Simulation summary

Q: What does TM give for KInF2Cl2 in #123?
A: The direction-averaged hole mass mh (harmonic mean) is 0.856 m₀ and the median of the energy distribution of optical transitions is 9.911 eV.

Task: estimate the mTASK result for chalcopyrite BeGeAs2.
Answer: theoretical Eg (direct) 1.920 eV

Q: What does r2SCAN give for Bi2O2S in Pnnm (+0.5% uniaxial strain along [001])?
A: The strain energy is 0.189 meV atom⁻¹ and the uniaxial stress σ (positive in tension) is 0.659 GPa.

Task: estimate the r2SCAN result for ordered Sn2ZnS1.5Se1.5 in #156.
Answer: crystallographic density Dx 4.184 g/cm^3, average nearest-neighbour interatomic distance 2.558 Å, a-axis length 3.881 Å, lattice parameter c 28.56 Å and ⟨d⟩ from the Sn site to its 4 NNs 2.986 Å

Q: What does r2SCAN give for ordered Mg0.25Hg0.125Zn0.625Se in #156 (+3% uniaxial strain along [11-20])?
A: The wavenumber of the lowest-lying optical phonon at the Brillouin zone centre (negative if imaginary) is 17.36 cm-1.

Task: estimate the MGGAC result for Y2InCu3O6 in C2/m (at 8 GPa).
Answer: theoretical Eg (direct) 2.353 eV

Q: What does PBEsol give for Mg3Y3RhSi2 in P-62m?
A: The atomic volume is 20.7 Å3/atom.

Q: What does r2SCAN give for CsCl-type CoSi in Pm-3m (-2.25% biaxial strain in the (001) plane, other dimensions held)?
A: The wavenumber of the lowest-lying optical phonon at the Brillouin zone centre (negative if imaginary) is 321.8 cm-1.

Task: estimate the PET-OMat-S (machine-learned potential) result for AgInS2 in P-4m2 (remark: without LO-TO splitting).
Answer: ω_max(Γ) 272 cm-1

Q: What does HSE06 give for CaIr2Ge2 in #139?
A: The DOS near EF (about ±0.2 eV) is 0.213 states/eV per atom.

Task: estimate the HSE06 result for Ti3Mo2Rh in #123 (remark: without LO-TO splitting).
Answer: ω_max(Γ) 314 cm-1

Task: estimate the PET-OMat-S (machine-learned potential) result for MgSc2Pt2 in #71.
Answer: bulk modulus 110 GPa

Q: What does HSE06 give for zeta′-Au5Sn (at 5 GPa)?
A: The theoretical Eg is 0.00 eV.
In the lab, Au5Sn (R32) at ambient pressure shows a band gap of 0 eV (a metal, no gap).

Q: What does PET-OMat-S (machine-learned potential) give for MgAl2Se4 in #121?
A: The bulk modulus is 36 GPa.

Task: estimate the optB88-vdW result for Mn2BiS in C2/m.
Answer: DOS near EF (about ±0.4 eV) 0.610 states/eV per atom, spin polarization ratio near the Fermi energy -37.45 % and largest atomic spin magnetic moment 3.903 μ_B

Task: estimate the SevenNet-l3i5 (machine-learned potential) result for AuNiS2 in #166.
Answer: arithmetic mean of the Voigt and Reuss shear moduli 22.93 GPa, Hill Young's modulus EH 63.88 GPa, single-crystal elastic constant C11 111.4 GPa, single-crystal elastic constant C12 67.62 GPa, single-crystal elastic constant C13 84.61 GPa and single-crystal elastic constant C33 284.8 GPa

Task: estimate the HSEsol result for InAl2P2As in #119 (-1.2% uniaxial strain along [110]).
Answer: theoretical Eg 1.97 eV

Task: estimate the AM05 result for Hf2NbSb in #123.
Answer: DOS near EF (about ±0.2 eV) 0.618 states/eV per atom and mean Fermi speed 4.369 10⁵ m/s

Q: What does HSE06 give for LaCuO3 in #167 (+1.2% uniaxial strain along [11-20]) (remark: doubtful: it relaxed to a cell whose proportions differ from the given one's by over 8%)?
A: The atomic volume is 11.8 Å3/atom.
In the lab, unstrained LaCuO3 (R-3c) shows a volume of 11.54 Å³/atom (diffraction).

Q: What does r²SCAN+D3(BJ)-ATM give for Sc5AgSe8 in F-43m?
A: The formation energy from the elements is -1.75 eV atom⁻¹.

Q: What does r2SCAN give for Hf4ZrN4 in #87?
A: The wavenumber of the lowest-lying optical phonon at the Brillouin zone centre (negative if imaginary) is 123.0 cm-1.

Task: estimate the DD-RSH-CAM result for thortveitite (Sc2Si2O7) in C2/m.
Answer: theoretical Eg 8.91 eV

Q: What does r²SCAN+D3(BJ)-ATM give for ordered Sn0.75Ge0.25O2 in #115 (+2% biaxial strain in the (110) plane)?
A: The static k value is 14.2.

Q: What does r2SCAN give for ordered HfSi0.5Ge0.5 in #38?
A: The room-temperature resistivity is 18.2 μΩ-cm.